Simulation summary

Calculations on γ-TiAl (space group P4/mmm) with r²SCAN yield an in-plane ρλ product of 8.538 10⁻¹⁶ Ω m² and an out-of-plane (c-axis) ρλ product of 10.65 10⁻¹⁶ Ω m². With GGA-PBEsol, we obtain for ScAlN₂ (space group R3m) a crystal density of 3.359 g/cm^3, a mean distance to the closest neighbouring atom of 1.948 angstrom, a lattice constant a of 3.250 angstrom, a length of lattice vector c of 16.20 angstrom and a mean distance d_avg of the 4 nearest atoms from the Sc site of 2.058 angstrom. With GGA-PBEsol, we obtain for SnMoSe₄ (space group I4̄) (remark: without LO-TO splitting) a top zone-centre optical mode of 320 1/cm. With PET-OMAD-S (machine-learned potential), we obtain for Au (at a pressure of 6 GPa) a V/N of 16.4 A^3/atom. In the lab, Au (Fm-3m) at ambient pressure shows a volume of 16.96 Å³/atom (diffraction). With GGA-PBEsol, we obtain for zinc-blende AlAs (space group F-43m) (+4.5% uniaxial strain along [001], other dimensions held) (remark: without LO-TO splitting) a top zone-centre optical mode of 337 1/cm. In the lab, unstrained AlAs (zinc blende, F-43m) shows a highest zone-centre phonon of 363 cm⁻¹ (Raman). Calculations on BN (space group F-43m) with BLYP yield an electron band mass of 0.40 m0. With GGA-PBEsol, we obtain for GaAlSb₂ (space group I4̄2d) (remark: doubtful) a total (electronic + ionic) dielectric constant of 16.1. Calculations on half-Heusler NbFeBi with PET-OMAD-S (machine-learned potential) yield a V/N of 18.1 A^3/atom. With GGA-PBEsol, we obtain for NbGa3 (space group I4/mmm) (+0.75% biaxial strain in the (001) plane) a phonon-limited in-plane resistivity ρ_ab at 300 K of 24.73 μΩ·cm, a phonon contribution to the c-axis resistivity at 300 K of 24.65 μΩ·cm, an electron-phonon interaction constant lambda of 0.120 and a conduction-electron mean free path at 300 K of 24.13 nm. Calculations on LaIn₃ (space group Pm3̄m) (+1.5% uniaxial deformation along [110]) with PBE+D3(BJ) (remark: doubtful) yield a ⟨v_F⟩ of 5.779 10⁵ m/s. With GGA-PBEsol, we obtain for MgO (space group Fm-3m) (at 4.5 GPa) a lattice constant a of 4.179 angstrom, a crystal density of 3.669 g/cm^3, a mean distance to the closest neighbouring atom of 2.089 angstrom, a smallest first-neighbour distance of magnesium of 2.089 angstrom, a longest Mg–X distance (X = first-shell neighbor) of 2.089 angstrom and a volume change of -2.666 %. Experiment gives MgO (periclase, Fm-3m) at ambient pressure a = 4.2 Å (fully sintered) and a density of 3.58 g/cm³ (298 K). With PET-OMAD-S (machine-learned potential), we obtain for alpha-Mg₃Sb₂ a V/N of 25.7 A^3/atom. In experiments on Mg3Sb2 (P-3m1), the volume is 26.18 Å³/atom (diffraction).